Calculated properties

With r2SCAN meta-GGA, we obtain for a neutral vacant N site (Va_N) in tetragonal GaInB2N4 in I-42m (supercell size: 32 atoms) a calculated widest band gap in the vicinity of the Fermi level of 1.267 eV and a calculated gap between the highest occupied and lowest unoccupied levels of 0.096 eV.
With SevenNet-l3i5+D3(BJ) (machine-learned potential), we obtain for a neutral Al antisite on the In site (Al_In) (site 2 of 2) in monoclinic Al3In2BAs6 in Cm (vs. pure elements, 36 atoms/cell) an E_f of -0.6 eV.
With vdW-DF, we obtain for tetragonal NiPdCo3Fe5 in P4mm (remark: doubtful: it includes the strain energy of another functional's geometry) an E_form of 0.0 eV/atom.
With vdW-DF3-opt2, we obtain for a neutral vacant Nb site (Va_Nb) (site 5 of 7) in orthorhombic Nb15Ta in Cmmm (supercell of 32 atoms, under niobium-rich conditions) (remark: doubtful: it includes the strain energy of another functional's geometry) an E_f of 3.1 eV.
Calculations on tetragonal Pd5YSi in P4/mmm with optB88-vdW yield an average DOS within approximately ±0.4 eV of the Fermi level of 0.174 states/eV per atom.
With DFT (PBEsol), we obtain for a Bi dopant on a Zn site (Bi_Zn) in tetragonal ZnCa2Si2O7 in P-42_1m (on 1 of 4 sublattice sites) (remark: doubtful: two programs disagree under PBEsol) a substitution energy of 3.7 eV.
With sX-LDA, we obtain for Sb4S2SeTe3 in Cm a calculated band gap of 0.6 eV.
Calculations on the (110) surface plane of tetragonal MgGeN2 (magnesium germanium nitride) in I-42d (10.0 Å thick film) with revTPSS (remark: doubtful: it includes the strain energy of another functional's geometry) yield a surface energy σ of 1.8 J/m^2.
With SevenNet-0 (machine-learned potential), we obtain for orthorhombic Al3NiCo4 in Cmmm an E_form of -0.4 eV/atom.
With rVV10, we obtain for neutral interstitial Sb (Sb_i) in orthorhombic KCsSb3 in Fmmm (vs. pure elements, 30 atoms/cell) (remark: doubtful: it includes the strain energy of another functional's geometry) an E_f of 0.7 eV.
With Stillinger-Weber (force field), we obtain for trigonal Zn3HgSTe3 in P3m1 an average volume per atom of 27 Å^3/atom.
With r2SCAN meta-GGA, we obtain for the orthorhombic Zn3Zr2(110) surface in Fdd2 (7.7 Å thick film) an electron work function of 3.3 eV.
With rev-vdW-DF2, we obtain for the tetragonal Sn2La4O(100) surface in I4/mmm (12.1 Å thick film) an average DOS within approximately ±0.2 eV of the Fermi level of 1.177 states/eV per atom.
With r2SCAN meta-GGA, we obtain for the (110) surface of Sc2ZrCo3 in P4/mmm (8.8 Å film) an average DOS within approximately ±0.2 eV of the Fermi level of 0.599 states/eV per atom, a spin polarization near the Fermi level of -3.33 % and a maximum local spin moment of 1.428 μ_B.
Calculations on γ′-trinickel aluminide with SCAN+rVV10 yield an average DOS within approximately ±0.4 eV of the Fermi level of 0.578 states/eV per atom, a spin polarization near the Fermi level of -48.81 % and a maximum local spin moment of 0.338 μ_B. Measurements on Ni3Al (Pm-3m) find an ordered moment of 0.075 μB (cubic Cu3Au type (L1_2), for Ni, magnetisation).
Calculations on monoclinic Pt4Cr in C2/m with DFT (PBEsol) yield an average DOS within approximately ±0.4 eV of the Fermi level of 1.199 states/eV per atom and a maximum local spin moment of 2.242 μ_B.
With DFT (PBEsol), we obtain for Hf2Ti6C5 in Cm an average DOS within approximately ±0.4 eV of the Fermi level of 0.491 states/eV per atom.
With DFT-LDA, we obtain for a neutral vacant Ga site (Va_Ga) (5-fold site) in tetragonal Ga2PtIrBa in P4/nmm (vs. pure elements, 30 atoms/cell) (remark: doubtful: it includes the strain energy of another functional's geometry) an E_f of 3.2 eV.
With DFT (PBEsol), we obtain for a neutral vacant Al site (Va_Al) in orthorhombic Al2Ga5As7 in Imm2 (supercell size: 28 atoms) (remark: doubtful) a calculated widest band gap in the vicinity of the Fermi level of 0.317 eV.
With MS1, we obtain for a neutral C antisite on the B site (C_B) in orthorhombic MgB2C2 in Pnnm (supercell size: 60 atoms) (remark: doubtful: the moment doesn't fit the electron count, so bands are partly filled on this k-mesh) a total spin magnetic moment of the cell of 0.805 μ_B and a maximum local spin moment of 0.169 μ_B.
With HSE06+D3, we obtain for an atomically thin sheet of trigonal Hf3S4Se2 in P31m (3 monolayers) a calculated band gap of 1.6 eV.
Calculations on a Rb dopant on a Ba site (Rb_Ba) in monoclinic TaLaBa2O6 in C2/m (doped with 8.33% rubidium) with DFT (PBEsol) (remark: doubtful: the moment doesn't fit the electron count, so bands are partly filled on this k-mesh) yield a total spin magnetic moment of the cell of 0.799 μ_B and a maximum local spin moment of 0.046 μ_B.
With r2SCAN meta-GGA, we obtain for the (11-20) surface of Sc2SbTe in P63/mmc (4.1 Å film) a ⟨dNN⟩ of 2.844 angstrom, a slab thickness between the outermost nuclei of 2.816 angstrom and a minimum nearest-neighbour distance of 2.834 angstrom.
Calculations on a Nb dopant on a Cu site (Nb_Cu) in L21 AlCu2Ti (on 1 of 16 sublattice sites) with r2SCAN meta-GGA yield an a of 6.024 angstrom, a mean dopant–neighbour distance over the 8 closest atoms of 2.666 angstrom and a volumetric strain based on volume per atom of 2.199 %.